DFT-r2SCAN gives CrFrSe2(11-20) surface in R-3m (7.7 Å film) an ionization potential of 3.21 eV.
DFT-HSE06 gives Pt7CaSb2P2 in I4/mmm (remark: doubtful: the average over energy may be far from the value at the Fermi level itself, and can even change the other way) a density of states within about 0.4 eV of the Fermi energy of 0.301 states/eV per atom.
GAM predicts that Ag3AuPt2(0001) surface in P-3m1 (21.2 Å film) (remark: doubtful: it includes the strain energy of another functional's geometry) has a surface energy γ of 0.65 J/m2.
r2SCAN+D3(BJ) gives a 2D form of SnSSe in P63mc (3 layers) a calculated band gap of 0.80 eV. When SnSSe (alloy, P-3m1) is measured, the band gap is 1.59 eV (nanostructure, diffuse reflectance).